Within DFT (PBEsol), a (110)-oriented surface of chalcopyrite CuInSe₂ [I-42d, #122] (t_film = 6.1 Å) is found to have an ionisation energy of 5.14 eV. As measured, CuInSe2 (I-42d) has an ionisation energy of 5.65 eV (single crystal, (011) face, photoelectron spectroscopy).
A (11-20)-oriented surface of Cl₂CsNa [R-3m, #166] (t_film = 4.4 Å) was studied in HSE06@PBE, where its ionisation energy equals 6.93 eV.
Within DFT (PBEsol), a (010)-oriented surface of Ge₂N₄Sn [P2₁/m, #11] (t_film = 8.0 Å) is found to have an ionisation energy of 5.82 eV.
A (110)-oriented surface of GeO₄Si [C222₁, #20] (t_film = 10.0 Å) was studied in vdW-DF-cx, where its ionisation energy equals 8.02 eV.
A (0001)-oriented surface of Na3As-type Rb₃Sb (t_film = 11.1 Å) was studied in revPBE+D3(BJ), where its ionisation energy equals 1.96 eV. In the lab, Rb3Sb (P63/mmc) shows an ionisation energy of 2.2 eV (film, effective photoemission threshold of photocathode).
Within DFT (PBEsol), a sheet of Ge4H (with F for the outermost H) is found to have an ionisation energy of 6.79 eV.
Within r2SCAN meta-GGA, a (110)-oriented surface of tiemannite (HgSe) (t_film = 17.4 Å) is found to have an ionisation energy of 5.47 eV. As measured, HgSe (F-43m) has an ionisation energy of 5.8 eV (photoelectric threshold).
A (100)-oriented surface of low cristobalite (O₂Si) (t_film = 5.0 Å) was studied in HSE06@PBE, where its ionisation energy equals 9.92 eV. Experimentally, O2Si (amorphous) has an ionisation energy of 9.4 eV.
A 2D form of HfSSe [P-3m1, #164] (4-layer stack) was studied in PBE0@PBE, where its ionisation energy equals 6.53 eV.
Within DFT (PBE), the (11-20) surface of 4H-ZnS [P63mc] (7.6 Å film) is found to have an ionisation energy of 6.23 eV. In the lab, ZnS (phase not stated) shows an ionisation energy of 7.6 eV.
A 2D form of CdCl₄Zn [P2/m, #10] (3-layer stack) was studied in DFT (PBE), where its ionisation energy equals 7.83 eV.
Within revPBE+D3(BJ), a (10-10)-oriented surface of MgSe₂Zn [R-3m, #166] (t_film = 7.7 Å) is found to have an ionisation energy of 4.93 eV.